Computed values

DFT-PBEsol run on orthorhombic ordered TaW0.5Mo1.5 in Amm2, orthorhombic (remark: doubtful: it includes the strain energy of another functional's geometry) finished: E_form = -0.07 eV atom⁻¹
r²SCAN+rVV10 run on orthorhombic LaNiSi2 in Cmcm, orthorhombic finished: average DOS within approximately ±0.2 eV of the Fermi level = 0.411 states/eV per atom
DFT-PBEsol run on monoclinic PtSeTe in Cm, monoclinic, (010) facet, film thickness 7.8 Å finished: E_vac − E_F = 4.92 eV
SevenNet-0 (machine-learned potential) run on trigonal Fe2PtNi9 in P-3m1, trigonal finished: lowest optical-branch frequency at the BZ center (negative for an imaginary mode) = 82.90 cm-1
HSE06@PBE run on BiSbS3 in Pnma, sheet, 2 layers finished: E_vac − E_VBM = 5.92 eV
DFT-PBEsol run on tetragonal ThCl4 in I41/amd, tetragonal, (110) facet, film thickness 17.9 Å finished: surface energy = 0.29 J/m²
DFT-PBE run on Mn2CoAu in P4/mmm, (110) surface, 6.3 Å film (remark: not the ground state) finished: average DOS within approximately ±0.2 eV of the Fermi level = 0.694 states/eV per atom, spin polarization around the Fermi energy = -30.52 %, largest atomic spin magnetic moment = 3.709 μ_B
vdW-DF-cx run on tetragonal Ba2SbVO6 in P4/mmm, tetragonal, neutral copper interstitial (Cu_i), 30-atom supercell finished: average DOS within approximately ±0.4 eV of the Fermi level = 0.300 states/eV per atom, spin polarization around the Fermi energy = 78.13 %, net spin magnetization integrated over the cell = 4.54 μ_B, largest atomic spin magnetic moment = 1.404 μ_B
DFT-PBEsol run on monoclinic Cr2Mo2FeCoB4 in P2/m, monoclinic finished: average DOS within approximately ±0.4 eV of the Fermi level = 0.808 states/eV per atom, spin polarization around the Fermi energy = -5.30 %, largest atomic spin magnetic moment = 1.652 μ_B
DFT-PBE run on α-BiFeO3 finished: largest atomic spin magnetic moment = 3.483 μ_B [measured: ordered moment 3.75 μB (R3c, for Fe)]
WC run on tetragonal ordered Sc0.5In0.5N in P4/mmm, tetragonal, (110) facet, film thickness 4.6 Å finished: E_vac − E_VBM = 3.82 eV
r²SCAN+D3(BJ) run on skippenite (Bi2Se2Te) in R-3m finished: calculated largest eigenvalue gap in the neighborhood of the Fermi level = 0.959 eV, calculated energy gap between occupied and unoccupied states = 0.959 eV [measured: Bi2Se2Te (alloy, R-3m): band gap 0.25 eV (ARPES at 10-80 K)]